Calculated properties

We ran r2SCAN+D4 on hexagonal ordered In₀.₅Ga₀.₅S in P6̄m2 (remark: doubtful: it includes the strain energy of another functional's geometry) and found that its ΔE_f is -0.75 eV atom⁻¹. When FeB-type MnB in Pnma (+4.5% biaxial strain in the (001) plane) is calculated with PBEsol (remark: doubtful), the elastic strain energy is 53.72 meV/atom. Experimentally, unstrained Fe2Zr (Fd-3m) has a volume of 14.83 Å³/atom (diffraction). We ran PBEsol on MgCu2-type Fe₂Zr (-2.25% uniaxial strain along [110]) and found that its mean atomic volume is 13.8 Å^3/atom. When orthorhombic CoVSi in Amm2 (+1.5% biaxial strain in the (001) plane) is calculated with PBEsol, the a-axis lattice constant is 7.372 Å, the b-axis length is 4.779 Å, the c-axis lattice parameter is 7.936 Å, the density ρ is 6.555 g/cm³, the mean nearest-neighbor separation is 2.388 Å and the minimum first-shell distance around Co is 2.238 Å. When trigonal ZrGeSi₂O₈ in P3m1 is calculated with SCAN (remark: doubtful: it includes the strain energy of another functional's geometry), the ΔE_f is -2.72 eV atom⁻¹. We ran HSE06 on an ultrathin sheet of Hf₃S₅Se (-0.75% biaxial strain in its plane) and found that its ionization potential is 6.62 eV. When hexagonal ordered W₀.₅Mo₀.₅S₂ in P6̄m2 is calculated with PBE+D3(BJ), the ε(0) is 12.3. In the lab, unstrained MoN (P63mc) shows a volume of 10.01 Å³/atom (diffraction). When NiAs-type molybdenum mononitride in P6₃/mmc (-0.8% biaxial strain in the (11-20) plane) is calculated with PBEsol, the mean atomic volume is 9.7 Å^3/atom. We ran mBJ on Sr2ScNbO6 in I4/m (remark: doubtful) and found that its hole conductivity effective mass (directional harmonic mean) is 2.442 m_e. We ran SevenNet-0 (machine-learned potential) on cubic NiMoSi in F4̄3m and found that its ΔE_f is -0.13 eV atom⁻¹. We ran GFN1-xTB (tight binding) on orthorhombic SnSi₅ in Imm2 (-2% biaxial strain in the (001) plane) and found that its elastic strain energy is 7.170 meV/atom and its average in-plane stress (σ_xx + σ_yy)/2 (tensile > 0) is -2.477 GPa. When YNbO4 (C2/c) is measured, the optical gap is 4.3 eV (luminescence excitation spectrum). When orthorhombic YNbO₄ (yttrium niobate) in Cmmm is calculated with GW (G0W0@PBE), the theoretical min. direct gap is 3.914 eV.